Computed values

crystal & space group & system & functional & remark & result & measured \\
\hline
cubic Pt$_{7}$Ge & Fm-3m, cubic & +1% uniaxial strain along [110] & r2SCAN & - & average volume per atom 15.3 Å³ per atom & - \\
hexagonal scandium phosphide (ScP) & P6$_{3}$/mmc, hexagonal & started as NiAs type & r2SCAN & - & average volume per atom 19.5 Å³ per atom & ScP (Fm-3m): volume 18.74 Å³/atom (diffraction) \\
triclinic KSeO$_{4}$ & P-1, triclinic & - & r2SCAN & - & polycrystalline shear modulus in the Voigt-Reuss-Hill approximation 10.02 GPa; Hill-averaged Young's modulus 25.49 GPa; Poisson's ratio (Voigt–Reuss–Hill average) 0.272; v$_{L}$ (polycrystal) 3.289 km/s; transverse elastic wave velocity in the polycrystal 1.840 km/s & - \\
cubic lead scandium niobate & - & - & SevenNet-l3i5 (machine-learned potential) & - & average volume per atom 13.9 Å³ per atom & - \\
Li4RhO4 & I4/m & - & PBEsol+SOC & - & net magnetic moment μ 0.33 μ_B/atom & - \\
trigonal Sc$_{9}$In$_{2}$GaN$_{3}$ & P-3m1, trigonal & - & PET-OMat-S (machine-learned potential) & - & average volume per atom 17.6 Å³ per atom & - \\
monoclinic Pb$_{2}$S$_{3}$ & C2/c, monoclinic & - & PBEsol & doubtful & m$_{e}$* 0.23 m_e & - \\
orthorhombic LiHg$_{2}$TlTe$_{4}$ & Ama2, orthorhombic & - & PBEsol & - & average volume per atom 33.8 Å³ per atom & - \\
orthorhombic LaSc$_{3}$As$_{4}$ & Cmmm, orthorhombic & on the lattice of LaY3As4 & HSE06 & - & electronic density of states near the Fermi level (within about 0.2 eV) 0.045 states/eV per atom & - \\
tetragonal Au$_{2}$InBi & P4/mmm, tetragonal & -2.25% uniaxial strain along [100] & rMGGAC & - & calculated band gap 0.00 eV & - \\
Hf5Se4 & I4/m & - & HISS & - & average volume per atom 21.1 Å³ per atom & - \\
bcc antimony & - & - & LDA & - & electronic density of states near the Fermi level (within about 0.2 eV) 0.599 states/eV per atom; mean carrier speed at the Fermi energy 14.57 10⁵ m/s & - \\